First-principles data

Formula	Space group	Functional	max. atomic-sphere spin moment m_s [μB]	observed
manganese antimonate (MnSb2O6)	P-31m, trigonal	r2SCAN+U	4.37	MnSb2O6 (P321): ordered moment = 4.12 μB (for Mn, 6 K, neutron powder diffraction)